With PBEsol+DMFT, we obtain for A15 Cr₃Si ((001) plane strained biaxially by -2.4%) a largest screened d-shell local moment in the paramagnetic phase of 0.147 μ_B, a largest unscreened (instantaneous) d-shell local moment of 1.901 μ_B and a quasiparticle mass renormalisation of 1.226. With DFT-r2SCAN, we obtain for orthorhombic Hf₂AlN₃ in Immm, orthorhombic (remark: without LO-TO splitting) a highest Γ-point phonon frequency of 664 cm⁻¹. Calculations on cubic YAlF₆ in Fm3̄m, cubic with mBEEF yield a volume per atom of 15.7 Å³ per atom. With AM05, we obtain for orthorhombic Zn₂HgSnS₄ in Pmm2, orthorhombic a DOS near EF (about ±0.4 eV) of 0.172 states/eV per atom. Calculations on YInO3 in P63/mmc with DFT-HSE06 (remark: without LO-TO splitting) yield a highest Γ-point phonon frequency of 635 cm⁻¹. Measurements on YInO3 (P63cm) find a highest zone-centre phonon of 611 cm⁻¹ (powder, 295 K, Raman). With DFT-r2SCAN, we obtain for scheelite ScVO₄ (remark: without LO-TO splitting) a highest Γ-point phonon frequency of 837 cm⁻¹. In the lab, ScVO4 (I41/a) shows a highest zone-centre phonon of 826.1 cm⁻¹ (powder, Raman). Calculations on monoclinic PdPt₅ in C2/m, monoclinic with PET-MAD-S 1.6 (machine-learned potential) (remark: without LO-TO splitting) yield a highest Γ-point phonon frequency of 190 cm⁻¹. Calculations on tetragonal BeCN₂ in I4̄m2, tetragonal (under uniaxial strain of +2% in the [001] direction) with DFT-PBEsol (remark: without LO-TO splitting) yield a highest Γ-point phonon frequency of 2131 cm⁻¹. Calculations on A15 Mo₃Ge with DFT-r2SCAN yield a lattice parameter a of 4.933 Å, a density of 9.976 g cm⁻³, a nearest-neighbor distance averaged over all atoms of 2.539 Å and a mean nearest-neighbour (NN) distance of germanium for a coordination number of 12 of 2.757 Å. As measured, Mo3Ge (Pm-3n) has a = 4.93 Å (cubic) and a density of 9.7 g/cm³ (cubic). With rev-vdW-DF2, we obtain for PtS in P42/mmc (-1.5% uniaxial strain along [100]) a volume per atom of 18.8 Å³ per atom. Experimentally, unstrained PtS (P42/mmc) has a volume of 18.36 Å³/atom (diffraction). Calculations on orthorhombic Ni₅Al₃ in Cmmm, orthorhombic ((010) plane strained biaxially by +1%) with CHGNet 0.3.0 (machine-learned potential) (remark: doubtful: it relaxed to a cell whose proportions differ from the given one's by over 8%; without LO-TO splitting) yield a highest Γ-point phonon frequency of 332 cm⁻¹. With DFT-r2SCAN, we obtain for Li2SnN2 in P-3m1 a density of 5.331 g cm⁻³, a nearest-neighbor distance averaged over all atoms of 2.094 Å, a lattice parameter a of 3.259 Å, a cell parameter along the c axis of 5.437 Å and a mean distance between the tin site and the 6 closest atoms of 2.248 Å. Calculations on monoclinic In₃GaP₃As in Cm, monoclinic with DFT-HSE06 yield a calculated minimum direct energy gap of 1.114 eV. With MACE-MPA-0 (machine-learned potential), we obtain for triclinic Lu₃CuO₆ in P1̄, triclinic a formation energy from the elements of -3.03 eV per atom. With AM05, we obtain for cubic CrPdNi₄ in F4̄3m, cubic (remark: not the ground state; doubtful: it includes the strain energy of another functional's geometry) a formation energy from the elements of 0.12 eV per atom. Calculations on 10H-SiC in P3m1 (-0.5% uniaxial strain along [0001]) with Tersoff (force field) yield a volume per atom of 10.3 Å³ per atom. In experiments on unstrained SiC (P3m1), the volume is 10.34 Å³/atom (diffraction).